DFT results

According to LDA, Hf₂S₁₀SnV₂ (space group P-3m1) (remark: doubtful: it includes the strain energy of another functional's geometry) has a ΔHf of -1.10 eV per atom.
At the r2SCAN level, H₆MgSr₂ (space group P-3m1) (under uniaxial strain of -1% in the [11-20] direction) (remark: doubtful) shows a conduction-band effective mass of 0.42 m_0.
Experimentally, SrTiO3 (Pm-3m) has a volume of 11.85 Å³/atom (diffraction). At the SevenNet-l3i5+D3(BJ) (machine-learned potential) level, strontium titanate (space group P4mm) shows a cell volume per atom of 12.0 Å^3/atom.
At the LDA level, AgCu₄Ir (space group P3m1) (+3% uniaxial deformation along [11-20], cell otherwise fixed) (remark: doubtful: the average over energy may be far from the value at the Fermi level itself, and can even change the other way) shows a D(E) averaged from about 0.2 eV below to about 0.2 eV above EF of 0.519 states/eV per atom.
According to vdW-DF, CoPtRu₅Ta₅ (space group Imm2) (under +6.75% shear between [010] and [001]) has a D(E) averaged from about 0.4 eV below to about 0.4 eV above EF of 0.760 states/eV per atom.
At the r2SCAN+D3(BJ) level, C₂₀H₂₀F₆O₄PS₁₂ (space group P-1) (at 1.5 GPa) shows a min. optical phonon freq. at Γ (imag. as negative) of 39.74 cm-1.
At the SCAN+rVV10 level, Al₄HgSb₄Te (space group R3m) shows a conduction-band effective mass of 0.08 m_0.
At the HISS level, AlIrLiNb (space group P4/nmm) (remark: doubtful: it includes the strain energy of another functional's geometry) shows an E − E(F-43m ordering) of 233.8 meV atom⁻¹.